When Rb₄CeO₄ [#2] is calculated with r2SCAN meta-GGA, the mean atomic volume is 25 Å³ per atom. When LiCe₄S₅ [#87] is calculated with r2SCAN meta-GGA, the mean atomic volume is 24 Å³ per atom. When HfTi3Ru4 [Pmmm] is calculated with r2SCAN meta-GGA, the mean atomic volume is 15 Å³ per atom. When La₃Ge₃Br₂ [#12] is calculated with r2SCAN+rVV10, the mean atomic volume is 27 Å³ per atom. Measurements on La3Ge3Br2 (C2/m) find a volume of 27.17 Å³/atom (diffraction). When Rb₃Sr₂SbO₆ [#12] is calculated with r2SCAN meta-GGA, the mean atomic volume is 18 Å³ per atom. When yttrium orthoarsenate [#14] is calculated with r2SCAN meta-GGA, the mean atomic volume is 12 Å³ per atom. Experiment gives YAsO4 (I41/amd) a volume of 12.40 Å³/atom (diffraction). When C₁₄H₁₇N₃O₂ [#2] is calculated with r2SCAN+rVV10, the mean atomic volume is 9 Å³ per atom. We ran r2SCAN meta-GGA on TiRuZn [#107] and found that its mean atomic volume is 14 Å³ per atom. We ran r2SCAN+rVV10 on LiTaCl₆ [#162] and found that its mean atomic volume is 25 Å³ per atom. We ran r2SCAN+U on PbCd₂NpO₆ [#146] and found that its mean atomic volume is 15 Å³ per atom. We ran r2SCAN+rVV10 on Rb₂HfBr₂F₄ [#139] and found that its mean atomic volume is 26 Å³ per atom. We ran r2SCAN meta-GGA on Ba₅P [#123] and found that its mean atomic volume is 53 Å³ per atom.